DFT results

At the DFT (r2SCAN) level, Ag2SiO3 (P212121) (temperature: 300) shows a largest principal value of the r2SCAN BTE lattice thermal conductivity tensor at 300 K of 2.02 W/m-K, a r2SCAN-BTE orientationally averaged lattice thermal conductivity at 300 K in the isotopically pure limit of 1.51 W/m-K, a fractional four-phonon contribution to the inverse lifetime of heat-carrying phonons at 300 K from Boltzmann transport theory at the r2SCAN level of 12.9 %, a phonon mean free path at which the normalized cumulative κL reaches 0.5 (BTE with r2SCAN, T = 300 K) of 6.9 nm, a phononic thermal conductivity κph parallel to the crystallographic a axis at 300 K from the BTE at the r2SCAN level of 2.02 W/m-K and a b-axis κl at T = 300 K obtained by solving the BTE with the r²SCAN functional of 1.09 W/m-K.

According to DFT (r2SCAN), Be4SiAs2Se3 (I-4m2) (temperature: 300) has a largest principal value of the r2SCAN BTE lattice thermal conductivity tensor at 300 K of 86.70 W/m-K, a r2SCAN-BTE orientationally averaged lattice thermal conductivity at 300 K in the isotopically pure limit of 115.27 W/m-K, a fractional four-phonon contribution to the inverse lifetime of heat-carrying phonons at 300 K from Boltzmann transport theory at the r2SCAN level of 8.2 %, a phonon mean free path at which the normalized cumulative κL reaches 0.5 (BTE with r2SCAN, T = 300 K) of 139.2 nm, a phononic thermal conductivity κph parallel to the crystallographic a axis at 300 K from the BTE at the r2SCAN level of 86.70 W/m-K and a b-axis κl at T = 300 K obtained by solving the BTE with the r²SCAN functional of 86.70 W/m-K.

In experiments on ZnGeP2 (I-42d), the thermal conductivity is 35 W/(m K) (in the basal plane, 300 K). According to DFT (r2SCAN), ZnGeP2 (Pna21) (temperature: 300) has a largest principal value of the r2SCAN BTE lattice thermal conductivity tensor at 300 K of 39.22 W/m-K, a r2SCAN-BTE orientationally averaged lattice thermal conductivity at 300 K in the isotopically pure limit of 41.31 W/m-K, a fractional four-phonon contribution to the inverse lifetime of heat-carrying phonons at 300 K from Boltzmann transport theory at the r2SCAN level of 8.8 %, a phonon mean free path at which the normalized cumulative κL reaches 0.5 (BTE with r2SCAN, T = 300 K) of 540.1 nm, a phononic thermal conductivity κph parallel to the crystallographic a axis at 300 K from the BTE at the r2SCAN level of 39.22 W/m-K and a b-axis κl at T = 300 K obtained by solving the BTE with the r²SCAN functional of 37.42 W/m-K.

At the r2SCAN+rVV10 level, Sc3S4 (I4/mmm) (temperature: 300) (remark: without scattering by electrons; metallic, and in good metals electrons carry most of the heat; the lattice part leaves out scattering by electrons, so may be too high) shows a largest principal value of the r2SCAN BTE lattice thermal conductivity tensor at 300 K of 17.52 W/m-K, a r2SCAN-BTE orientationally averaged lattice thermal conductivity at 300 K in the isotopically pure limit of 16.57 W/m-K, a phononic thermal conductivity κph parallel to the crystallographic a axis at 300 K from the BTE at the r2SCAN level of 17.52 W/m-K, a b-axis κl at T = 300 K obtained by solving the BTE with the r²SCAN functional of 17.52 W/m-K and a c-axis lattice thermal conductivity at 300 K from the Boltzmann transport equation with r2SCAN of 14.26 W/m-K.